Computed values

Compound & Space group & Case & Functional & Remark & Result & measured \\
\hline
Sb2SSe2 & R3m & - & r2SCAN-L & - & electron effective mass m* 0.22 m₀ & - \\
Be1 Cd5 O6 & P3m1 & - & r2SCAN & - & hole eff. mass (directional harmonic avg.) 0.340 m₀ & - \\
Fe3 Ir1 & P4/mmm & - & PET-OMat-S (machine-learned potential) & - & V/N 12.8 Å³/atom & - \\
Cs2 O1 & - & two-dimensional crystal & optB88-vdW & doubtful: the pseudopotential, basis or grid may have caused an error & computed minimum direct energy gap 2.009 eV & - \\
O9 Pb3 Ru1 Ti1 Zr1 & Amm2 & - & r2SCAN & - & E$_{form}$ -2.11 eV/atom & - \\
Ag1 Cu7 & R-3m & - & r2SCAN & - & DOS within ~0.2 eV of E$_{F}$ 0.280 states/eV per atom & - \\
Mo8 Nb2 Ta1 & C2/m & ε$_{biax}$ = +2% in the (001) plane & HSE06 & - & V/N 16.3 Å³/atom & - \\
Pt2 S1 Se5 Ta1 & P3m1 & - & MACE-MPA-0 (machine-learned potential) & doubtful: it includes the strain energy of another functional's geometry & E$_{form}$ -0.48 eV/atom & - \\
Ta & Cccm & - & r2SCAN & - & V/N 18.4 Å³/atom & Ta (P-421m): volume = 18.34 Å³/atom (diffraction) \\
Co4 Ga1 & I4/m & - & PBEsol & - & computed VBM–CBM gap 0.00 eV & - \\
Co1 Cu1 Ti4 & P4/mmm & ε$_{biax}$ = +0.5% in the (110) plane & SCAN+rVV10 & - & magnetic moment per atom 0.13 μB per atom & - \\
Co1 In1 Pt6 & P4/mmm & - & MACE-MPA-0 (machine-learned potential) & not the ground state & K$_{0}$ 211 GPa & - \\